crystal, space group, case, measured, functional, remark, result
KSi2P3, C2/c, on the r2SCAN structure, -, DD-r2SCANH, -, computed least direct gap 2.03 eV
rocksalt chromium nitride, Fm-3m, -, "CrN (Fm-3m): highest zone-centre phonon 403 cm⁻¹ (film, 300 K, far-infrared ellipsometry)", vdW-DF-cx, without LO-TO splitting, highest zone-center phonon frequency 552 cm-1
IrSb3, Im-3, -, "formation enthalpy -182 kJ/mol (powder, high-temperature direct synthesis calorimetry)", DFT-r2SCAN, -, formation energy -0.40 eV/atom
fcc silver, -, -, "longitudinal speed of sound 3.6 km/s (approximate), transverse speed of sound 1.61 km/s (298 K), Debye temperature 225 K (fcc)", vdW-DF-cx, -, longitudinal speed of sound 3.90 km/s; transverse speed of sound 1.80 km/s; Debye temperature 232 K
bunsenite (nickel oxide), -, -, a = 4.177 Å (rock-salt), DFT-r2SCAN, -, lattice constant a 4.164 Å
copper iron selenide (CuFeSe2), P-42m, -, -, LAK, -, spin moment of Fe 3.50 μB
half-Heusler LuPtBi, -, -, "Debye temperature 190 K (cubic half-Heusler, calorimetric, specific heat)", vdW-DF-cx, -, longitudinal speed of sound 3.47 km/s; transverse speed of sound 1.81 km/s; Debye temperature 209 K
CaTiSiO5, C2/c, -, volume 11.43 Å³/atom (diffraction), r2SCAN0, -, volume 11.3 Å³/atom
rocksalt tantalum carbide, -, -, formation enthalpy -35 kcal/mol (298 K), "MACE-MPA-0 (a learned potential that was trained on PBE), at its own relaxed structure and not DFT's", -, formation energy -0.57 eV/atom
Ba6Al4(B6O13)(B6O14)(BO3)2, P-1, -, -, optB86b-vdW, -, lattice constant a 7.034 Å; lattice constant b 13.881 Å; lattice constant c 14.748 Å; cell angle α 86.31 degrees; cell angle β 89.08 degrees; cell angle γ 83.33 degrees
zinc tungstate (ZnWO4), P2/c, -, -, BLYP, -, electronic permittivity 5.11
beta-strontium cyanamide, R-3m, -, "volume 17.12 Å³/atom (293 K, diffraction)", LAK, -, volume 17.4 Å³/atom
B2 TiOs, Pm-3m, -, volume 14.47 Å³/atom (diffraction), DFT-r2SCAN, -, volume 14.6 Å³/atom
CeNi2Al3, P6/mmm, -, -, rVV10, -, net magnetic moment 0.00 μB/atom
chalcopyrite ZnSiP2, I-42d, -, -, SCAN, -, elastic constant C33 153 GPa; elastic constant C44 79.3 GPa; elastic constant C66 76.6 GPa
zircon-type yttrium phosphate, -, -, volume 11.90 Å³/atom (diffraction), SCAN, -, volume 11.9 Å³/atom
half-Heusler titanium nickel tin, -, -, bulk modulus 124.9 GPa, r2SCANh, -, bulk modulus 143 GPa
orthorhombic dicalcium germanide, -, -, -, DFT-PBEsol, -, formation energy -0.65 eV/atom
Ni2VGa, Fm-3m, -, -, vdW-DF3-opt2, -, formation energy -0.29 eV/atom
orthorhombic barium orthosilicate, Pnma, -, "a = 7.507, b = 5.811, c = 10.22 Å (powder XRD, on the paper's own axes)", DFT-r2SCAN, -, lattice constant a 7.521 Å; lattice constant b 5.802 Å; lattice constant c 10.257 Å
europium(III) tungstate (Eu2W3O12), C2/c, -, -, DFT (LDA), -, spin moment of Eu 5.94 μB
layered perovskite Sr2RuO4, I4/mmm, -, "a = 3.87, c = 12.74 Å (K2NiF4 type)", BEEF-vdW, -, lattice constant a 3.909 Å; lattice constant c 12.963 Å
LiCrGe2O6 pyroxene, -, -, ordered moment 2.33 μB (for Cr), vdW-DF-cx, -, spin moment of Cr 2.30 μB
Re3B, Cmcm, -, -, revTPSS, from a calculation that gave no moduli, elastic constant C11 636 GPa; elastic constant C12 288 GPa; elastic constant C13 279 GPa; elastic constant C33 612 GPa; elastic constant C44 -30.2 GPa; elastic constant C66 254 GPa
K2PdSe10, Pbam, -, -, r2SCAN+D4, -, formation energy -0.45 eV/atom
pyrochlore ytterbium titanate, -, -, -, DFT (LDA), -, formation energy -3.42 eV/atom
garnet-type Co3Al2Si3O12, -, -, -, revPBE+D3, D3 may have made this false, spin moment of Co 2.56 μB
heazlewoodite (nickel subsulfide), -, -, "a = 5.746, c = 7.134 Å (heazelwoodite, rhombohedral)", vdW-DF-cx, -, lattice constant a 5.667 Å; lattice constant c 7.010 Å
sodium triborate (NaB3O5), P2_1/c, -, -, MS2, -, lattice constant a 8.988 Å; lattice constant b 11.028 Å; lattice constant c 12.039 Å; cell angle β 90.30 degrees
orthorhombic cadmium stannate, -, -, -, DFT-r2SCAN, -, cohesive energy 3.94 eV per atom
NaFeO2, Pna21, -, -, AM05, -, computed least direct gap 1.50 eV
YFe3, R-3m, -, "saturation moment per atom 1.33 μB (2 K, SQUID magnetometry)", vdW-DF2, -, net magnetic moment 1.42 μB/atom